We ran rev-vdW-DF2 on Bi_Mo in hexagonal TiMoS4 (#187) (1-in-4 replacement) and found that its substitution energy is 5.23 eV.
When Al2GaNb3N8 (Pm) is calculated with LDA (remark: doubtful: it includes the strain energy of another functional's geometry), the energy of mixing from Ga3Nb3N8 and Al3Nb3N8 in the Pm structure is 0.233 meV/atom.
When a nanosheet of SnO (stannous oxide) is calculated with PBE, the ionization potential is 5.35 eV.
We ran MS2 on the (001) face of monoclinic Ga2Al2GeO8 (#12) (t_film = 15.2 Å) and found that its electron affinity is 5.15 eV.
Experimentally, La2Sb (I4/mmm) has a formation enthalpy of -293.8 kJ/mol, or -1.015 eV/atom (300 K, direct-reaction isoperibol calorimetry). We ran PET-MAD-S 1.6 (machine-learned potential) on tetragonal La2Sb (#139) and found that its energy of formation is -1.06 eV per atom.
When monoclinic ScCu2InO4 (#12) is calculated with MACE-MPA-0+D3(BJ) (machine-learned potential), the bulk modulus is 130 GPa.
We ran PBE+D3(BJ) on a nanosheet of orthorhombic tungsten telluride (1L nanosheet) and found that its energy of formation is 0.04 eV per atom.
When neutral Vac_Ga (site 1 of 2) in rhombohedral ScGa2AlO6 (#146) (vs. pure elements, 40 atoms/cell) is calculated with PBE, the defect formation energy is 8.74 eV.
When monoclinic HfZrO4 (HZO) (#7) is calculated with PBEsol, the computed widest gap near the Fermi level is 3.901 eV and the computed gap between filled and empty levels is 3.901 eV.
We ran PBE on a neutral S-on-Mg antisite (site 3 of 3) in Mg6ZnS7 (R-3m) (42-atom cell, from the pure elements) and found that its defect formation energy is 5.77 eV.
When the (100) face of orthorhombic InGaS2 (#31) (t_film = 3.8 Å) is calculated with WC, the computed smallest direct gap is 1.353 eV.
We ran PET-MAD-S 1.6 (machine-learned potential) on AgGaSSe (Cc) and found that its energy of formation is -0.60 eV per atom.
We ran LDA on rhombohedral Ti2Te2P (#166) and found that its energy of formation is -0.98 eV per atom.
We ran LDA on rhombohedral KRbSn2O3 (#166) and found that its volume is 20.8 Å³ per atom.
When neutral Ga_Sb (next to 3 Al and 1 Ga) in rhombohedral GaAlSb2 (#160) (28-atom simulation cell) is calculated with PBE+D3(BJ), the net spin moment of the cell is 0.000 μB and the largest spin moment on one atom is 0.000 μB.
When the (100) face of orthorhombic CoAgSn2 (#31) (t_film = 5.8 Å) is calculated with PBEsol, the density of states within about 0.2 eV of the Fermi level is 0.845 states/eV per atom.
When hexagonal SnSiGe2 (#186) (at a (0001) biaxial strain of +0.8%, indices referred to the ordered structure's axes) is calculated with PBEsol, the lattice constant a is 4.156 Å and the lattice constant c is 13.50 Å.
We ran r2SCAN on the (11-20) face of trigonal GaAlP2 (#156) (t_film = 9.6 Å) and found that its ionization potential is 5.86 eV.
When monoclinic SnGeBi4Se8 (#8) is calculated with r2SCAN+D3(BJ), the volume is 28.0 Å³ per atom.
We ran MACE-MPA-0+D3(BJ) (machine-learned potential) on Ti_Sb (3-fold site) in monoclinic Sb2SSeI2 (#11) (1-in-8 replacement) and found that its substitution energy is -1.65 eV.
When monoclinic Hf2Sn2Se3S5 (#8) is calculated with r2SCAN, the computed band gap is 0.00 eV.
We ran PET-OMAD-S (machine-learned potential) on Pb_Sb in aurostibite (gold diantimonide) (1-in-16 replacement) and found that its substitution energy is 0.09 eV.
When the (11-20) face of rhombohedral CsLaNF (#160) (t_film = 7.7 Å) is calculated with r2SCAN, the ionization potential is 1.88 eV.
When Sn4Si3GeO16 (Immm) is calculated with PBEsol, the volume is 10.1 Å³ per atom.